Compound  Symmetry  System  Functional  Remark  Result  experiment
Sn3GeO5  P21  -  HSE  -  theoretical band gap 2.32 eV  -
La5IrPb2  Pbam  -  r2SCAN+rVV10  -  volume 32.2 A^3/atom  -
triclinic MgMo₃S₄  P1̄  -  r2SCAN+rVV10  -  formation energy from the elements -1.00 eV/atom  -
TlNi2S2  I4/mmm  -  a learned potential, on slabs that it relaxed and DFT didn't  -  weighted surface energy ⟨γ⟩ from the Wulff construction (slabs optimised with an ML potential, not with DFT) 0.51 J m-2; relative area of the predominant {hkl} family on the equilibrium crystal shape (ECS), from MLIP-optimized slabs without DFT reoptimization 46 %; flatness of the equilibrium crystal shape from slabs relaxed with a machine-learning potential rather than DFT 1.54; equilibrium morphology elongation (slabs optimised with an ML potential, not with DFT) 1; Wulff shape sphericity (MLIP-relaxed slabs, no DFT relaxation) 0.91  -
Ho2CuGe4O12  P-1  -  HSE06 with spin-orbit coupling where it matters, at 300 K  without spin-orbit coupling  HSE06 hole DOS mass 2.80 mₑ  -
monoclinic ReCd₈Zn₇Si₁₆P₃₂  C2  -  r²SCAN  -  net magnetic moment μ 0.00 μ_B/atom  -
CuAl7Ti8N16  P-1  (312) surface  r²SCAN  -  work function φ 2.91 eV  -
monoclinic YHf₄N₆  C2/m  (101̄) slab  r²SCAN  -  work function φ 2.20 eV  -
monoclinic Mg₂Te₃O₈  C2/c  -  G0W0 with spin-orbit coupling  -  theoretical band gap 5.59 eV  -
Nd5TeSe4  C2/m  -  r2SCAN+rVV10  -  shear modulus 32 GPa; E 85 GPa  -
corundum-type Mg₄Ta₂O₉  -  -  a hybrid's calculation of manganese's light (HSE06 ΔSCF on r2SCAN+U's structure, scaled to measurement)  -  photon energy of Mn(II) emission 1.885 eV  -
wolframite-type ScNbO₄  P2/c  start: r²SCAN  GW (G₀W₀@r2SCAN)  -  theoretical band gap 5.48 eV  band gap 4.8 eV (monoclinic wolframite-type, powder, UV-vis diffuse reflectance)
orthorhombic V₅Ru  Cmmm  -  r²SCAN  the magnetic order is undecided  net magnetic moment μ 0.05 μ_B/atom  -
tetragonal La₂Sc₂O  P4/mmm  -  r2SCAN+rVV10  -  volume 23.8 A^3/atom  -
tetragonal ordered CdSn₀.₅Si₀.₅P₂  I4̄  Ti(Sn)  r2SCAN, against HSE06's band edges  -  acceptor ionisation energy (E_A − E_V) 1.37 eV; depth ΔE of the deepest defect level from the closer of E_c and E_v 0.58 eV  -
orthorhombic Na₂BaSi₄  Ima2  -  r²SCAN  -  net magnetic moment μ 0.00 μ_B/atom  -
colquiriite-type LiCaGaF₆  -  -  r2SCAN+rVV10  -  formation energy from the elements -3.48 eV/atom  -
rhombohedral CaMgS₂  R3̄m  anion: S  r2SCAN+rVV10  -  hydrolysis energy (forming H₂S) -0.44 eV per H₂O  -
tavorite LiV(PO₄)F  -  -  HSE  -  theoretical E_g^dir 3.20 eV; crystal density 3.25 g cm⁻³; energy relative to the most stable decomposition products -20 meV atom⁻¹  -
orthorhombic PrNiGe₃  Cmmm  (100) slab, spin-paired calculation  r²SCAN  -  γ_surf 1.22 J m-2  -
monoclinic Ag₄Al₇  C2/m  (203̄) slab  r²SCAN  -  work function φ 4.27 eV  -
Sr2IrTaO6  C2/m  (100) surface  r²SCAN  -  γ_surf 1.65 J m-2  -
monoclinic AgMg₂InS₄  Cm  -  HSE  or more  HSE06 hole effective mass along the heaviest direction 50 mₑ  -
tetragonal Dy₂Ir₂Sn  P4/mbm  (310) slab  r²SCAN  -  γ_surf 1.21 J m-2  -